Calculated properties

Compound; Space group; Case; Method; Computed band gap [eV]; observed
In2Si2O7 (indium pyrosilicate); C2/m; at 3 GPa; DFT (LDA); 3.0; -
ZnO (zinc monoxide); -; -; DFT-PBE; 0.8; band gap 3.2 eV (300 K)
ordered W0.5Mo0.5Te2; P-6m2; +3% biaxial strain in the (0001) plane, other dimensions held; GW (G0W0 from PBE); 0.8; -
Mo4AlSe8; F-43m; started as F-43m; DFT-PBE; 0.0; -
Ti2CrCN2; P-3m1; -; DFT-PBE; 0.0; -
HfSnO4; Cmmm; -; DFT-HSE06; 4.0; -
YCuCoP2; I-4m2; -3% uniaxial strain along [001]; rSCAN; 0.0; -
TiGeO4; P-421m; on the lattice of SnGeO4; DFT-HSE06; 2.9; -
ordered Sn0.5Ge0.5Se; Pmn21; -1.5% biaxial strain in the (010) plane; DFT (LDA); 0.0; -
SnCdO2; P4mm; at 3 GPa; DFT (LDA); 0.2; -
SnGe3Se4; Pm; -3.6% uniaxial strain along [010]; GW (G0W0 from PBE); 0.7; -
ZrO2 (zirconium(IV) oxide); P42/nmc; +1.6% uniaxial strain along [100], other dimensions held; GW (G0W0 from LDA); 5.6; unstrained ZrO2 (tetragonal, P42/nmc): band gap 5.8 eV
LuGaO3; P63cm; -; HSE03; 4.4; -
CdMnO2; R-3m; at 10 GPa; DFT-PBE; 0.0; -
mohite (dicopper tin trisulfide); -; -2.4% biaxial strain in the (001) plane; WC; 0.0; -
AuCNS; P63mc; -; DFT (LDA); 0.9; -
RbAlO2; Fd-3m; -0.8% biaxial strain in the (111) plane; HSE06@PBE; 5.1; -
ScBN2; P-3m1; -; r²SCAN+rVV10; 0.0; -
NbWS4; Cm; -; vdW-DF-C09; 0.0; -
smithsonite (ZnCO3); R-3c; -; DFT-r2SCAN; 4.3; -
InAlGa2Se6; Cm; -; HSE06@PBE; 1.4; -
Zn2SSe; Ima2; -; HSE06@PBE; 2.5; -
NbP (niobium monophosphide); P-6m2; -2.25% biaxial strain in the (10-10) plane; DFT-r2SCAN; 0.0; unstrained NbP (non-centrosymmetric tetragonal, I41md): band gap 0 eV (metallic, no gap)
HfSnSe4; P4/mmm; -; DFT-r2SCAN; 0.0; -